First-principles data

According to r²SCAN, Ti4HfC4 (I4/m) has a volume of 11.8 A^3/atom.
According to GFN1-xTB (tight binding), Mo3S3Se2Te (P3m1) (+0.8% uniaxial strain along [1-100]) (remark: doubtful: it relaxed to a cell whose proportions differ from the given one's by over 8%) has a volume of 18.7 A^3/atom.
When unstrained Ni2B (I4/mcm) is measured, the volume is 8.82 Å³/atom (diffraction). According to OFR2, Ni2B (I4/mcm) (-2.4% uniaxial strain along [001]) has a volume of 8.4 A^3/atom.
At the rVV10 level, ordered Zr1.5Ti0.5PSe2 (Pm) shows a volume of 22.1 A^3/atom.
In the lab, unstrained Au (P63/mmc) shows a volume of 17.77 Å³/atom (diffraction). According to HSE12s, hcp Au (-0.5% uniaxial strain along [11-20]) has a volume of 17.7 A^3/atom.
At the PET-OMat-S (machine-learned potential) level, Y2MoAl3 (R-3m) shows a volume of 20.2 A^3/atom.
According to SG4, LaNi4Al (Cmmm) has a volume of 14.4 A^3/atom.
According to r2SCAN+rVV10+SOC, ZnPb3S3Se (R3m) has a volume of 24.9 A^3/atom.
At the GGA-PBEsol level, ordered LiBeP0.5As0.5 (P-6m2) shows a volume of 14.4 A^3/atom.
At the GGA-PBEsol level, Li2HfWO6 (R-3) shows a volume of 10.7 A^3/atom.
At the HSE level, Sc6NiRu2Ir3 (C2/m) (+3% uniaxial strain along [010]) shows a volume of 16.5 A^3/atom.
According to r²SCAN, PbGe3Si8 (P3m1) has a volume of 22.1 A^3/atom.